First-principles data

Rh3Al4 in I4/mmm
functional: PBE
density of states N(E) averaged over approximately EF ± 0.2 eV: 0.383 states/eV per atom

CuAu-type InGaAs2
functional: SevenNet-0 (machine-learned potential)
C44: 23.70 GPa
νH: 0.308
Vickers hardness (empirical model): 3.161 GPa
longitudinal wave speed cL in a polycrystal: 3.808 km/s
polycrystalline shear wave velocity: 2.005 km/s
ΘD (elastic): 223.4 K

YFe2 in Fd-3m, on the lattice of ZrFe2
functional: PBE
total magnetic moment per atom: 0.87 μB per atom
lab value: unstrained YFe2 (Fd-3m): net moment = 0.967 μB/atom (at 4.2 K)

Li4Cl3Br in Cmmm
functional: vdW-DF2
remark: without LO-TO splitting
ω_max(Γ): 405 1/cm